DFT results

* NaLi3CuAgSb2 (Pmm2): Meep, on r²SCAN+rVV10 with the gap of HSE06 WGP extinction ratio at 365 nm 52.4 dB, wire-grid polarizer transmittance at 365 nm 58 %
* Mg2SiO4 (Fd-3m): DD-r²SCANH difference between the lowest direct and fundamental band gaps (E_dir − Eg) in DD-r2SCANH 0.02 eV
* Ti16O31 (Cm): PBEsol+U electronic dielectric constant 6.46, minimum optical vibrational frequency 86 cm⁻¹, max. Gamma-point phonon frequency (incl. LO/TO splitting) 867 cm⁻¹, maximum principal value of the titanium Born effective charge tensor 7.41 e, maximum principal refractive index n_max 2.68
* Ta10Sb5As2Te (Pm): r²SCAN+rVV10 cell volume per atom 20.1 Å3/atom
* InAlO3 (R3c): r2SCAN E_f -2.52 eV atom⁻¹
* Mg5WC4 (Pmmn): r²SCANh E_f 0.07 eV atom⁻¹
* rutile SnO2 (P42/mnm): r²SCAN+rVV10 computed minimum direct band gap 1.82 eV; vs experiment: band gap = 3.5 eV (approximate)
* rock-salt ytterbium monoxide: HSE06 computed electronic band gap 0.63 eV; vs experiment: YbO (Fm-3m): band gap = 0.25 eV (film, optical absorption)
* (10-11) FrPbAt3 surface (R-3c): r²SCAN+rVV10 surface energy 0.21 J/m^2
* LiZr3Co3SnBi2 (P3m1), temperature: 900, bands: hse06, carriers: holes, doping: 19: strained cells' stresses (r²SCAN+rVV10) longitudinal modulus M passed to AMSET 234 GPa
* Al6Ge4O15 (R3): HSE06 computed electronic band gap 5.32 eV
* CdP2 (Pna21): HSE06 computed minimum direct band gap 2.46 eV; vs experiment: CdP2 (P43212): band gap = 2.02 eV (single crystal, 293 K)
* Na4SrBi2 (R-3m): HSE06+D3 computed electronic band gap 0.62 eV
* Fe3OF5 (Cmmm): r²SCAN+U compression modulus 124 GPa
* In2AsP (Pna21): HSE06 cell volume per atom 27.0 Å3/atom
* NaSrGe2O6 (Fm-3m), (221) surface: r²SCAN+rVV10 workfunction 5.48 eV
* γ′-gallium selenide: r²SCAN+rVV10 ρ_calc 5.02 g/cm³, E_compound − E_competing phases -86 meV/atom, cohesive energy Ec 3.54 eV atom⁻¹; vs experiment: GaSe (hexagonal): density = 5.03 g/cm³ (300 K)
* Na3VOS3 (Cmc21), temperature: 300: r2SCAN largest principal value of the r2SCAN BTE lattice thermal conductivity tensor at room temperature 1.62 W/(m K), κL (avg., isotopically pure, 300 K, r2SCAN-BTE) 1.41 W/(m K), 4ph scattering rate Γ_4ph normalised by the total rate for heat-carrying modes at room temperature (BTE with r2SCAN force constants) 19.8 %, phonon mean-free-path at a normalised accumulated thermal conductivity of 0.5 at room temperature (Peierls–Boltzmann equation, r²SCAN) 13.8 nm, lattice thermal conductivity κa at room temperature from r2SCAN BTE calculations 1.34 W/(m K), BTE-calculated b-direction phonon thermal conductivity κph at room temperature in r2SCAN 1.23 W/(m K)
* Ba13O12 (Immm): r²SCAN, from the optical spectrum Drude plasma energy ħω_p 1.81 eV
* AlSBr (Pna21): HSE06+D3 cell volume per atom 27.2 Å3/atom
* NiMn2GeO6 (R3): r²SCAN+U E_f -1.81 eV atom⁻¹
* Al2CrN3 (Cmc21): PBEsol cell volume per atom 10.7 Å3/atom
* LiAlSi7As2 (C2/m): Boltzmann equation in the hybrid HSE06 coherence (tunnelling) conductivity normalised to total κL at room temperature (HSE06 + BTE) 2.38 %, κL,max/κL,min (HSE06, 300 K) 6.4, smallest principal value of the lattice thermal conductivity tensor at room temperature (HSE06) 3.06 W/(m K), HSE06 average phonon linewidth-to-frequency ratio at room temperature 1.2 %, mean phonon thermal conductivity at room temperature from Boltzmann transport with the HSE06 hybrid functional 13.21 W/(m K)
* Sc3AlO (Pm-3m): r²SCAN+rVV10 ρ_calc 3.56 g/cm³, E_compound − E_competing phases -44 meV/atom, cohesive energy Ec 5.44 eV atom⁻¹, total DOS at the Fermi energy 0.63 per eV per atom
* (10-14) Zr2BSe surface (R-3m): r2SCAN surface energy 1.20 J/m^2
* barium diselenide (BaSe2) (C2221), temperature: 300: Boltzmann equation in r²SCAN+rVV10 BTE-calculated mean phonon thermal conductivity κph at room temperature using the r²SCAN functional 1.32 W/(m K), lattice contribution to the thermal conductivity along the least conducting axis at room temperature, calculated by solving the BTE with the r²SCAN functional 1.19 W/(m K), max/min LTC anisotropy at room temperature (DFT-r2SCAN + BTE) 1.28, mean relative phonon linewidth at room temperature (BTE, r2SCAN) 2.84 %, relative coherence contribution to the lattice thermal conductivity at room temperature (BTE, r2SCAN) 20.65 %
* (10-1) K2MnV2O7 surface (C2/c): r²SCAN+rVV10 surface energy 0.51 J/m^2
* TlSe-type thallium indium ditelluride, temperature: 300: r²SCAN+rVV10 largest principal value of the r2SCAN BTE lattice thermal conductivity tensor at room temperature 1.00 W/(m K), κL (avg., isotopically pure, 300 K, r2SCAN-BTE) 0.54 W/(m K), 4ph scattering rate Γ_4ph normalised by the total rate for heat-carrying modes at room temperature (BTE with r2SCAN force constants) 28.9 %, phonon mean-free-path at a normalised accumulated thermal conductivity of 0.5 at room temperature (Peierls–Boltzmann equation, r²SCAN) 3.8 nm, lattice thermal conductivity κa at room temperature from r2SCAN BTE calculations 0.31 W/(m K), BTE-calculated b-direction phonon thermal conductivity κph at room temperature in r2SCAN 0.31 W/(m K); vs experiment: thermal conductivity = 0.5 W/(m K) (TlSe type)
* rhombohedral perovskite lanthanum aluminate, temperature: 300, grain: 20, mass of: Al, mass: 58.9: Boltzmann equation in PET-MAD, on a structure that the potential relaxed and DFT didn't, with Al's mass set to 58.9 off-diagonal share of the phonon thermal conductivity at room temperature (BTE, machine-learned force field, mass of one atomic species changed) 5.03 %, relative contribution of four-phonon processes to the scattering of heat-carrying modes at room temperature, from the Boltzmann transport equation with a machine-learned potential and one element's atomic mass modified 7.2 %, phonon MFP at 50% κL accumulation at room temperature from the MLIP-based BTE with the atomic mass of one element modified 8.4 nm, κL along a at room temperature (MLIP + BTE, one element's mass changed) 8.86 W/(m K), b-axis lattice thermal conductivity κ_lat at room temperature with mass substitution on one element (machine-learned interatomic potential, phonon BTE) 8.86 W/(m K), lattice thermal conductivity along the c axis at room temperature (BTE, machine-learning potential) with the atomic mass of one element changed 10.35 W/(m K)
* KAl3SnBiSb3 (P3m1): r2SCAN ρ_calc 4.58 g/cm³, E_compound − E_competing phases 57 meV/atom, cohesive energy Ec 3.00 eV atom⁻¹
* Ni3CuBe4 (Im-3m): r2SCAN phonon-limited resistivity at room temperature along the most conductive direction (r2SCAN) 8.46 μΩ cm, maximum-to-minimum directional resistivity ratio from the r²SCAN functional 1.00, ρph(77 K) from Ziman's formula with r2SCAN 0.87 μΩ cm, temperature coefficient of the phonon-limited resistivity at room temperature in r2SCAN 0.419 % per K, electron momentum relaxation time at room temperature (Drude model) 17.4 fs, intraband plasma energy at the r2SCAN level 5.77 eV
* lanthanum oxytelluride (La2O2Te) (I4/mmm), (001)-oriented surface: r2SCAN (remark: may be polar) surface energy 1.62 J/m^2